{"compound": "Ag2CaSiS4", "space_group": "Pmn21", "system": "+1.5% biaxial strain in the (001) plane", "method": "DFT-HSE06", "computed VBM–CBM gap [eV]": 3.00}
{"compound": "PbS", "space_group": "Cmcm", "system": "at 4 GPa", "method": "r2SCAN+rVV10", "V/N [Å³/atom]": 23.9, "experiment": "PbS (Fm-3m) at ambient pressure: volume = 25.91 Å³/atom (150 K, diffraction)"}
{"compound": "rhombohedral ZrNbHfS6", "space_group": "R3", "method": "r2SCAN+SOC", "D(E) averaged from about 0.2 eV below to about 0.2 eV above EF [states/eV per atom]": 0.514}
{"compound": "Ruddlesden–Popper Cr3Sr4O10", "system": "(001) plane strained biaxially by +1.6%", "method": "DFT-HSE06", "remark": "not the ground state", "computed VBM–CBM gap [eV]": 0.00}
{"compound": "monoclinic In2CuAgS4", "space_group": "C2", "method": "DFT-r2SCAN", "energy relative to the ordered I-42m structure [meV per atom]": -0.011}
{"compound": "rhombohedral AuBa2Se2Br", "space_group": "R-3m", "method": "DFT-PBEsol", "formation energy per atom [eV/atom]": -1.46}
{"compound": "hexagonal Cd3Ru2Y", "space_group": "P6/mmm", "system": "at 5 gigapascals", "method": "DFT-PBEsol", "V/N [Å³/atom]": 18.7}
{"compound": "orthorhombic VClBr3", "space_group": "Pmn2_1", "system": "at 1 gigapascals", "method": "r2SCAN+D3(BJ)", "cell length a [Å]": 7.456, "cell length b [Å]": 6.397, "cell length c [Å]": 6.166, "density [g/cm3]": 3.682, "⟨dNN⟩ [Å]": 2.219, "distance from chlorine to the closest atom in its first coordination shell [Å]": 2.135}
{"compound": "tetragonal Au9MnHf2", "space_group": "P4/mmm", "method": "DFT-r2SCAN", "D(E) averaged from about 0.4 eV below to about 0.4 eV above EF [states/eV per atom]": 0.678, "spin polarization ratio near the Fermi energy [%]": -7.11, "maximum local spin moment [μB]": 4.563}
{"compound": "tetragonal Co5Pd2Fe", "space_group": "I4/mmm", "system": "at 1.5 gigapascals", "method": "DFT-PBEsol", "cell length a [Å]": 3.636, "density [g/cm3]": 10.10, "⟨dNN⟩ [Å]": 2.470, "mean distance between the cobalt site and the 12 closest atoms [Å]": 2.529}
{"compound": "monoclinic ordered ReSe0.75Te1.25", "space_group": "Cm", "method": "rev-vdW-DF2", "V/N [Å³/atom]": 23.3}
{"compound": "monoclinic Pd4Zr2HfAs4", "space_group": "Pm", "system": "uniaxial strain ε = +1.5% along [001]", "method": "DFT-PBEsol", "strain energy per atom [meV per atom]": 2.166, "longitudinal stress in uniaxial tension (+) or compression (−) [GPa]": 2.642}
{"compound": "Ge4SiC5", "space_group": "Cm", "method": "MACE-MPA-0 (machine-learned potential)", "V/N [Å³/atom]": 12.1}
{"compound": "monoclinic Ni6PtCo2Fe3", "space_group": "Pm", "method": "DFT-PBEsol", "net magnetization [μ_B/atom]": 1.25}
{"compound": "tetragonal Bi2CaS4", "space_group": "I422", "method": "DFT-PBEsol", "formation energy per atom [eV/atom]": -0.61}
{"compound": "tetragonal AlIr6Zr", "space_group": "P4/mmm", "method": "DFT-HSE06", "incompressibility [GPa]": 305}
{"compound": "rhombohedral MoTi3C4", "space_group": "R-3m", "method": "r2SCAN+SOC", "V/N [Å³/atom]": 10.2}
{"compound": "La2IrRu2Ni", "space_group": "C2/m", "method": "DFT-r2SCAN", "computed VBM–CBM gap [eV]": 0.00}
{"compound": "monoclinic TaMn2S4", "space_group": "C2/m", "method": "DFT-PBEsol", "D(E) averaged from about 0.2 eV below to about 0.2 eV above EF [states/eV per atom]": 0.699, "spin polarization ratio near the Fermi energy [%]": -22.17, "maximum local spin moment [μB]": 2.252}
{"compound": "triclinic Al4Si2SeS", "space_group": "P1", "method": "WC", "formation energy per atom [eV/atom]": -0.28}
{"compound": "CaMg2Pt", "space_group": "Cmcm", "method": "SCAN", "remark": "doubtful: it includes the strain energy of another functional's geometry", "formation energy per atom [eV/atom]": -0.79}
{"compound": "hexagonal SnFe3", "space_group": "P6_3/mmc", "system": "under biaxial strain of +1% in the (10-10) plane, other dimensions fixed", "method": "DFT-HSE06", "D(E) averaged from about 0.2 eV below to about 0.2 eV above EF [states/eV per atom]": 0.324, "spin polarization ratio near the Fermi energy [%]": -25.94, "maximum local spin moment [μB]": 3.091, "experiment": "unstrained SnFe3 (P63/mmc): ordered moment = 2.27 μB (single crystal, for Fe, 2 K, SQUID saturation magnetisation per Fe)"}
{"compound": "orthorhombic Ag2O3", "space_group": "Fdd2", "system": "sheared by +3.38% between the [010] and [001] axes", "method": "DFT-HSE06", "⟨dNN⟩ [Å]": 1.960, "distance from silver to the closest atom in its first coordination shell [Å]": 1.938, "maximum distance from Ag to its first-shell neighbors [Å]": 2.044}
{"compound": "orthorhombic FeB", "space_group": "Pnma", "system": "↑↓↑↓ spin order", "method": "DFT-r2SCAN", "remark": "doubtful", "total energy with respect to the ferromagnetically initialised state [meV per Fe atom]": 145.1}
{"compound": "tetragonal Pd2USi2", "space_group": "I4/mmm", "method": "optB88-vdW+SOC", "net magnetization [μ_B/atom]": 0.00}
{"compound": "cubic Ir2Ta", "space_group": "Fd-3m", "method": "WC", "computed VBM–CBM gap [eV]": 0.00}
{"compound": "hexagonal GaAl2Mn", "space_group": "P6_3/mmc", "system": "FM configuration", "method": "DFT-PBEsol", "net magnetization [μ_B/atom]": 0.28}
{"compound": "cubic MnAg2I6", "space_group": "Fm-3m", "method": "DFT-HSE06", "D(E) averaged from about 0.2 eV below to about 0.2 eV above EF [states/eV per atom]": 0.299, "spin polarization ratio near the Fermi energy [%]": 37.50, "maximum local spin moment [μB]": 3.961}
{"compound": "trigonal KCsTeSe", "space_group": "P3m1", "system": "uniaxial strain ε = +2.4% along [11-20]", "method": "DFT-HSE06", "average lateral strain [%]": -0.705}
{"compound": "tetragonal IrLaSiP", "space_group": "P4/nmm", "method": "DFT-HSE06", "D(E) averaged from about 0.2 eV below to about 0.2 eV above EF [states/eV per atom]": 0.276, "modulus of rigidity (Hill average) [GPa]": 69.99, "E_Hill [GPa]": 174.8, "elastic stiffness coefficient c11 [GPa]": 247.9, "elastic stiffness coefficient c12 [GPa]": 106.9, "elastic stiffness coefficient c13 [GPa]": 46.42}
{"compound": "SrAgSb", "space_group": "P-6m2", "method": "PET-MAD-S 1.6 (machine-learned potential)", "remark": "without LO-TO splitting", "highest Γ-point phonon frequency [cm-1]": 159}
{"compound": "tetragonal PtMnLaGe2", "space_group": "I-4m2", "system": "(001) plane strained biaxially by -2%", "method": "r2SCAN+SOC", "net magnetization [μ_B/atom]": 0.00}